Computed values

[HSE06] tetragonal AuPdV(100) in I4mm, #107, t_film = 11.0 Å (remark: doubtful: it includes the strain energy of another functional's geometry): γ_surf = 1.44 J m⁻²
[r2SCAN] tetragonal ZnRuBaP(100) in P4/nmm, #129, t_film = 4.0 Å: calculated energy band gap = 0.00 eV
[r2SCAN] tetragonal RhCs4O4(100) in I4/m, #87, t_film = 17.2 Å (remark: not the ground state): highest spin moment of any atom = 1.475 Bohr magnetons
[r2SCAN] tetragonal GaZn3Sr in I4mm, #107, neutral zinc interstitial (Zn_i), supercell of 25 atoms: mean density of states in a window of roughly ±0.4 eV centred on E_F = 0.361 states/eV per atom
[PET-MAD-S 1.6 (machine-learned potential)] orthorhombic AlAg5(010) in Cmmm, #65, t_film = 6.0 Å: γ_surf = 1.03 J m⁻²
[PBEsol] CuRbF3, (100)-oriented slab, thickness ~12 Å, Cl replacing the outermost F atoms: work function = 6.74 eV
[PBEsol] rhombohedral Y4LaSe5 in R-3m, #166: lowest optical phonon frequency at Γ (imaginary shown as negative) = 62.16 cm-1
[rVV10] monoclinic CuIrBa(100) in C2/m, #12, t_film = 10.6 Å: mean density of states in a window of roughly ±0.2 eV centred on E_F = 0.574 states/eV per atom
[TM] GaIn3Se3S, 2D sheet: conduction band minimum below the vacuum level = 4.29 eV
[r2SCAN] orthorhombic Ba4SeTe3 in Pmmm, #47, neutral barium monovacancy (V_Ba) (site 1 of 3), supercell of 32 atoms (remark: doubtful: the moment doesn't fit the electron count, so bands are partly filled on this k-mesh): total spin magnetic moment of the cell = 1 Bohr magnetons, highest spin moment of any atom = 0.281 Bohr magnetons
[r2SCAN-L] monoclinic Al2GaIn2As5 in C2, #5: conduction-band effective mass = 0.07 m_e
[HISS] monoclinic Nb5Ta6(100) in C2/m, #12, t_film = 11.7 Å (remark: doubtful: it includes the strain energy of another functional's geometry): γ_surf = 2.80 J m⁻²
[HSE06] Ga2S3 in I41md, Zn substituting for Ga, 1 in 16 (remark: doubtful: the cell isn't fully relaxed): energy of substitution = 1.79 eV
[r2SCAN] tetragonal Ga3V5(100) in I-4m2, #119, t_film = 3.6 Å: mean density of states in a window of roughly ±0.2 eV centred on E_F = 0.775 states/eV per atom
[r2SCAN] cubic Cu3Pt in Pm-3m, #221, substitutional zirconium on the copper site (Zr_Cu), on 1 of 24 sublattice sites: mean density of states in a window of roughly ±0.4 eV centred on E_F = 0.310 states/eV per atom
[r2SCAN+rVV10] triclinic BiI in P-1, #2, neutral bismuth monovacancy (V_Bi) (site 4 of 4), supercell of 32 atoms: calculated widest gap in the density of states around E_F = 0.648 eV, calculated HOMO-LUMO energy gap ΔE_HL = 0.000 eV [observed: BiI (C2/m): band gap = 0.14 eV (ARPES on cleaved)]